At the HSE06+D3 level, orthorhombic SbSeBr (Pnma) shows an E_form of -0.46 eV per atom.

According to HSE06+D3, ilmenite MgSnO₃ has a computed minimum direct band gap of 4.98 eV, a computed band gap in the presence of spin-orbit coupling of 4.77 eV, a density of 5.78 g/cm³ and a formation energy ΔE_cp relative to the most competing phases of 18 meV per atom. Measurements on MgSnO3 (phase not stated) find an optical gap of 3.38 eV (film, direct allowed, spray-deposited from 1:1 Mg:Sn solution, annealed at 500 C, Tauc plot).

At the r²SCAN, with independent particles level, orthorhombic TiRu₃O₈ (Immm) shows a film extinction coefficient at 365 nm of 1.32 and an index of refraction of the film at 365 nm of 2.45.

At the r2SCAN level, triclinic Tl₂Te₃O₇ (P1̄) shows a compression modulus of 24 GPa.

At the Boltzmann equation in r²SCAN level, CuGaSnS4 (I-4) shows an off-diagonal fraction κ_OD/κ_L at 300 K (BTE, r2SCAN) of 0.74 %, a ratio of the largest to the smallest principal lattice thermal conductivity at 300 K calculated with r2SCAN of 1.34, a smallest principal value of the lattice thermal conductivity tensor at 300 K calculated with the r²SCAN functional of 8.95 W/mK, a r2SCAN average phonon linewidth-to-frequency ratio at 300 K of 1.4 % and a BTE-calculated mean phonon thermal conductivity κ_ph at 300 K using the r²SCAN functional of 9.96 W/mK.

According to HSE06, GeO (P212121) (remark: without LO-TO splitting) has a maximum zone-center phonon frequency (no LO-TO splitting) of 659 1/cm.

According to r2SCAN, cubic SrW₄O₁₂ (Im3̄m) has a shear modulus G of 139 GPa and an elastic modulus (E) of 351 GPa.

According to r²SCAN+U with independent particles and r²SCAN+U's gap, at long wavelengths, triclinic NiAsO₃ (P1) has a long-wavelength birefringence in the independent-particle approximation of 0.059 and a long-wavelength refractive index (IPA) of 2.04.

At the r2SCAN level, tetragonal LiPt₃Be₂ (P4/mmm) shows a shear modulus G of 93 GPa and an elastic modulus (E) of 238 GPa.

At the DD-r²SCANH with spin-orbit coupling level, Sr4Cu2O7 (P21/c) shows a computed band-gap energy of 2.23 eV.

According to HSE06, monoclinic CdP₄ (P2₁/c) has a volume per atom of 20.7 Å^3/atom. In experiments on it, the volume is 20.67 Å³/atom (diffraction).

At the r2SCAN level, InAl(BO3)2 (R-3) shows a phonon frequency ω of the strongest Raman-active mode with ω > 50 cm⁻¹ of 502 1/cm, a dS/dΩ of the strongest Raman line with ω > 50 cm⁻¹ of 37.4 10⁻⁹ per cm and steradian, a combined scattering efficiency of all Raman peaks above 50 cm⁻¹ (longitudinal optical phonons omitted) of 70.7 10⁻⁹ per cm and steradian, an area of the dominant Raman line normalised to that of the whole spectrum of 53 % and a frequency of the highest optical mode at q = 0 neglecting LO–TO splitting of 1258 1/cm.